Q: What does HSE06 give for a (11-20) slab of BiO3Sr (approximately 12 Å thick, indexed in the unit cell of the ordered structure)?
A: The calculated band gap is 1.79 eV.

Q: What does LDA give for a (001) slab of AuBiTe (about 10 Å thick, orientation given in the ordered crystal's axes, with antimony in place of the outermost bismuth)?
A: The calculated band gap is 0.00 eV.

Task: estimate the PBEsol+DMFT result for the (110) surface of tetragonal Al5Cu4Rh in P4/m (slab thickness = 9.3 Å).
Answer: calculated band gap 0.00 eV

Q: What does LDA give for wurtzite CSi?
A: The calculated band gap is 2.14 eV.
When CSi (P63mc) is measured, the band gap is 3.3 eV (2H).

Q: What does r2SCAN+rVV10 give for triclinic Cl2I2MoO in P1?
A: The calculated band gap is 0.00 eV.

Task: estimate the PBEsol result for the (11-20) surface of trigonal AgPdS4V2 in P-3m1 (slab thickness = 4.7 Å).
Answer: calculated band gap 0.00 eV

Q: What does r2SCAN give for the (110) surface of tetragonal Ag4NiSc5 in P4/mmm (slab thickness = 4.6 Å)?
A: The calculated band gap is 0.00 eV.

Q: What does HSE06 give for cubic NbRhTaTi in F-43m?
A: The calculated band gap is 0.00 eV.

Q: What does HSE06 give for the (110) surface of orthorhombic OS2Sb2 in Cmc2_1 (slab thickness = 11.1 Å)?
A: The calculated band gap is 2.23 eV.

Task: estimate the r2SCAN result for monoclinic BBrCl4La4 in C2/m.
Answer: calculated band gap 0.00 eV

Q: What does HSE06 give for the (100) surface of AgCuAl2S4 in I-42m (8.0 Å film)?
A: The calculated band gap is 1.85 eV.

Q: What does HSE06 give for the (110) surface of tetragonal Ag4Au in I4/m (slab thickness = 13.6 Å)?
A: The calculated band gap is 0.00 eV.

Q: What does HSE12 give for a sheet of Mg2VI6 in C2/m (1 layer)?
A: The calculated band gap is 4.52 eV.

Task: estimate the HSE06 result for a (010) slab of Ga2HgSe2 (~9 Å slab cut parallel to {11-20} of the hexagonal parent structure, with Te occupying the outermost Se sites).
Answer: calculated band gap 1.18 eV

Task: estimate the HSE06 result for the (100) surface of tetragonal Ni4Rh in I4/m (slab thickness = 8.4 Å).
Answer: calculated band gap 0.00 eV

Q: What does GW (G0W0@HSE06) give for tetragonal Cu2HgS4Si in I-42m?
A: The calculated band gap is 1.46 eV.

Task: estimate the HSE06 result for the (100) surface of monoclinic GaIn5P6 in C2 (slab thickness = 18.5 Å).
Answer: calculated band gap 1.75 eV

Q: What does HSE12 give for tetragonal Ge2LaMnNb in I-4m2?
A: The calculated band gap is 0.00 eV.

Task: estimate the HISS result for monoclinic CuMg3Sr in P2_1/m.
Answer: calculated band gap 0.00 eV

Task: estimate the vdW-DF3-opt1 result for monoclinic Al2GaNi3Zn in C2/m.
Answer: calculated band gap 0.00 eV

Task: estimate the HSE06 result for monoclinic Ag2Cr2MnS6 in C2/m.
Answer: calculated band gap 0.77 eV

Task: estimate the DSH result for rhombohedral S3SiSn in R3c.
Answer: calculated band gap 1.56 eV

Task: estimate the HISS result for the (11-20) surface of LaAuAs in P3m1 (8.8 Å film).
Answer: calculated band gap 0.00 eV

Q: What does r2SCAN+SOC give for the (101) surface of tetragonal La2Sb in P4/nmm (slab thickness = 16.4 Å)?
A: The calculated band gap is 0.00 eV.
As measured, bulk La2Sb (I4/mmm) has a band gap of 0 eV (a metal, no gap).

Task: estimate the HSE06 result for a (110) slab of Au4MnY (thickness of about 8 Å, with substitution of the outermost Au by Ag).
Answer: calculated band gap 0.00 eV

Q: What does PBEsol+D3(BJ) give for tetragonal GaO2SbSe in P4mm?
A: The calculated band gap is 0.42 eV.

Q: What does LDA give for the (010) surface of TiMo3 in Cmmm (6.7 Å film)?
A: The calculated band gap is 0.00 eV.

Task: estimate the HSE06 result for triclinic AgAu10Ir in P-1.
Answer: calculated band gap 0.00 eV

Q: What does r2SCAN give for the (11-20) surface of trigonal PdRh in P3m1 (slab thickness = 9.5 Å)?
A: The calculated band gap is 0.00 eV.

Task: estimate the HSE06 result for the (10-10) surface of SrAgCu2Sb2 in P-3m1 (15.2 Å film).
Answer: calculated band gap 0.00 eV

Task: estimate the HSE12 result for BaHfP2 in R-3m.
Answer: calculated band gap 0.00 eV

Q: What does HSEsol give for tetragonal Ag2I4Te in I4/m?
A: The calculated band gap is 2.41 eV.